chalcopyrite CdSnAs2 was studied in rev-vdW-DF2, where its formation energy equals -0.11 eV/atom. In experiments on it, the formation enthalpy is -60.7 kJ/mol.

Na3VB6O13 [#19] was studied in r²SCAN+rVV10, where its formation energy equals -2.58 eV/atom.

Within r²SCANh, CsCl-type ZrIr is found to have a formation energy of -0.89 eV/atom.

NbBr5 [#2] was studied in r²SCAN+D3, where its formation energy equals -1.00 eV/atom. As measured, NbBr5 (phase not stated) has a formation enthalpy of -555.8 kJ/mol, or -0.96016 eV/atom (298 K).

rock-salt CaS [#225] was studied in r²SCANh, where its formation energy equals -2.49 eV/atom. Measurements on it find a formation enthalpy of -480 kJ/mol (298 K).

tetragonal TlS [#140] was studied in revTPSS, where its formation energy equals -0.22 eV/atom. Experimentally, TlS (I4/mcm) has a formation enthalpy of -52.72 kJ/mol, or -0.2732 eV/atom (298 K).

Within SCAN, B1 LaP is found to have a formation energy of -1.80 eV/atom. Experimentally, it has a formation enthalpy of -72.2 kcal/mol, or -1.57 eV/atom (NaCl type).

SrGeO3 [Pm-3m] was studied in LDA, where its formation energy equals -2.61 eV/atom.

Within BLYP, C15 HfV2 [#227] is found to have a formation energy of 0.03 eV/atom.

B11 ZrAg was studied in LDA, where its formation energy equals -0.16 eV/atom.

C54 TiSi2 was studied in HSEsol, where its formation energy equals -0.64 eV/atom. Experiment gives TiSi2 (Fddd) a formation enthalpy of -42.9 kcal/mol, or -0.62 eV/atom (orthorhombic).

Within LAK, A15 Nb3Pb is found to have a formation energy of 0.08 eV/atom. When it is measured, the formation enthalpy is -41.6 kJ/mol (high-temperature direct synthesis calorimetry).